Relaxed structures from a DFT study of Ge (Fd-3m) with Ti on 1.56% of the Ge sites (6.8×10²⁰ cm⁻³); periodic array of neutral dopants, at the undoped r2SCAN lattice

They can include metastable forms, forms that only their symmetry keeps from distorting, and reference structures, such as a clean host or a free molecule. Many lattices were held, and may come from another functional.

A doped cell (63 Ge and 1 Ti atoms), relaxed in r2SCAN on the undoped crystal's lattice:
64
Lattice="11.353 0 0 0 11.353 0 0 0 11.353" pbc="T T T"
Ge 0.728 0.707 0.723
Ge 6.373 0.716 0.723
Ge 3.548 3.551 0.708
Ge 9.223 3.565 0.724
Ge 0.709 6.387 0.706
Ge 6.389 6.391 0.706
Ge 3.552 9.227 0.707
Ge 9.231 9.214 0.721
Ge 4.96 2.135 2.137
Ge 10.644 2.128 2.126
Ge 2.129 4.97 2.126
Ge 7.804 4.977 2.136
Ge 4.969 7.808 2.127
Ge 10.647 7.8 2.136
Ge 2.14 10.641 2.138
Ge 7.808 10.646 2.127
Ge 3.55 0.712 3.545
Ge 9.225 0.712 3.546
Ge 0.711 3.547 3.542
Ge 6.389 3.548 3.549
Ge 3.548 6.389 3.544
Ge 9.225 6.387 3.544
Ge 0.709 9.227 3.55
Ge 6.39 9.225 3.544
Ge 2.142 2.135 4.955
Ge 7.809 2.131 4.968
Ge 4.969 4.97 4.964
Ge 10.649 4.979 4.954
Ge 2.131 7.808 4.965
Ge 7.806 7.796 4.956
Ge 4.958 10.642 4.954
Ge 10.644 10.649 4.968
Ge 0.728 0.718 6.369
Ge 6.37 0.707 6.368
Ge 3.553 3.55 6.385
Ge 9.233 3.565 6.371
Ge 0.709 6.391 6.385
Ge 6.389 6.384 6.385
Ge 3.547 9.227 6.386
Ge 9.22 9.212 6.369
Ge 4.97 2.131 7.806
Ge 10.681 2.165 7.771
Ge 2.139 4.978 7.801
Ge 7.809 4.967 7.806
Ge 4.959 7.796 7.8
Ge 10.643 7.81 7.805
Ge 2.13 10.647 7.806
Ge 7.77 10.611 7.767
Ge 3.55 0.713 9.223
Ti 9.221 0.713 9.221
Ge 0.726 3.565 9.22
Ge 6.373 3.565 9.23
Ge 3.548 6.389 9.221
Ge 9.225 6.389 9.222
Ge 0.725 9.213 9.227
Ge 6.373 9.211 9.216
Ge 2.131 2.131 10.642
Ge 4.959 4.981 10.645
Ge 10.643 4.969 10.64
Ge 2.14 7.8 10.644
Ge 7.808 7.811 10.64
Ge 4.971 10.647 10.64
Ge 7.773 2.166 10.679
Ge 10.679 10.615 10.675
